Y5Si3 (P63/mcm), Be substituting for Si, 1 in 18 by DFT-HSE06 → near-Fermi-level density of states (DOS, window half-width ≈ 0.4 eV) 0.447 states/eV per atom
CuAu2Te4 (C2/m), neutral Cu vacancy, 28-atom cell by BEEF-vdW → near-Fermi-level density of states (DOS, window half-width ≈ 0.4 eV) 0.516 states/eV per atom
Na2Be5Zn3P6 (Cm) by MACE-MPA-0 (machine-learned potential) → GH 26.74 GPa, VRH-averaged elastic modulus E 70.13 GPa, maximum zone-centre vibrational frequency of the computational cell 585.5 1/cm, NaBe4P3–NaZn4P3 mixing energy (R-3m endmembers as reference) 75.47 meV/atom, Poisson's ratio (Voigt–Reuss–Hill average) 0.311, polycrystalline P-wave velocity 5.668 km s⁻¹
BiInMg2 (P4/mmm), substitutional P on the Bi site (PBi), sublattice concentration 1/8 by DFT-HSE06 → near-Fermi-level density of states (DOS, window half-width ≈ 0.4 eV) 0.337 states/eV per atom
CaF3Rb (P4/mbm) by DFT (LDA) → electron effective mass m* 0.49 m₀
Ag2S3Te (Cc) by DFT-r2SCAN → average volume per atom 23.6 Å^3/atom [observed: volume 22.90 Å³/atom (diffraction)]
AsNTi2 (P6_3/mmc), neutral vacant Ti site (VTi), 32-atom supercell, referenced to the pure elements by r²SCAN+SOC (remark: doubtful: it includes the strain energy of another functional's geometry) → defect formation energy 3.47 eV
F2RuY2(101) slab (I4/mmm), d_slab = 13.5 Å by DFT-r2SCAN → workfunction 3.48 eV